{"formula": "orthorhombic MgZn2O3", "sg": "Imm2, #44", "case": "+2.4% uniaxial strain along [001]", "xc": "rigid-ion Morse (force field)", "volume [Å3/atom]": 11.8}
{"formula": "Mn3AsO4F3", "sg": "R3", "xc": "PBE+U", "volume [Å3/atom]": 19.4}
{"formula": "Ti3Pd3GeSi2", "sg": "P-62m", "xc": "PET-OMat-S (machine-learned potential)", "volume [Å3/atom]": 15.4}
{"formula": "trigonal zirconium(IV) telluride (ZrTe2)", "sg": "P-3m1, #164", "xc": "PBE+D3(BJ)", "volume [Å3/atom]": 28.4}
{"formula": "trigonal Ga2AlSbAs2", "sg": "P3m1, #156", "xc": "r2SCAN", "volume [Å3/atom]": 24.9}
{"formula": "rhombohedral yttrium orthoscandate (YScO3)", "sg": "R3c, #161", "xc": "LDA", "volume [Å3/atom]": 12.2}
{"formula": "1T-titanium(IV) telluride", "case": "-2.4% biaxial strain in the (0001) plane", "xc": "r2SCAN+rVV10", "volume [Å3/atom]": 26.8, "expt.": "unstrained TiTe2 (P-3m1): volume = 26.76 Å³/atom (diffraction)"}
{"formula": "NaYF4", "sg": "R-3m", "case": "at 5 GPa", "xc": "PBE", "volume [Å3/atom]": 13.3}
{"formula": "orthorhombic Bi2Co2Al2O9", "sg": "Pbam, #55", "xc": "PBE+U", "volume [Å3/atom]": 12.2}
{"formula": "beta-elemental tin", "xc": "PBEsol", "volume [Å3/atom]": 26.7, "expt.": "volume = 27.06 Å³/atom (298 K, diffraction)"}
{"formula": "tetragonal KLaHfSnO6", "sg": "P4mm, #99", "case": "+1.2% biaxial strain in the (001) plane", "xc": "PBEsol", "volume [Å3/atom]": 13.7}
{"formula": "trigonal In2Ga5AlP8", "sg": "P3m1, #156", "case": "+1% uniaxial strain along [1-100]", "xc": "PET-OMAD-S (machine-learned potential)", "volume [Å3/atom]": 21.6}
{"formula": "HfO2", "sg": "Pca21", "case": "at 8 GPa", "xc": "PBE", "volume [Å3/atom]": 11.0, "expt.": "HfO2 (P21/c) at ambient pressure: volume = 11.53 Å³/atom (diffraction)"}
{"formula": "hexagonal RuTiCN", "sg": "P6_3mc, #186", "case": "at 4 GPa", "xc": "PBEsol", "volume [Å3/atom]": 9.9}
{"formula": "alpha-disodium molybdate", "case": "+1% biaxial strain in the (001) plane", "xc": "CHGNet 0.3.0 (machine-learned potential)", "volume [Å3/atom]": 14.3, "expt.": "unstrained Na2MoO4 (Fd-3m): volume = 13.50 Å³/atom (298 K, diffraction)"}
{"formula": "GaAl2P2As", "sg": "P3m1", "xc": "PBE", "volume [Å3/atom]": 21.7}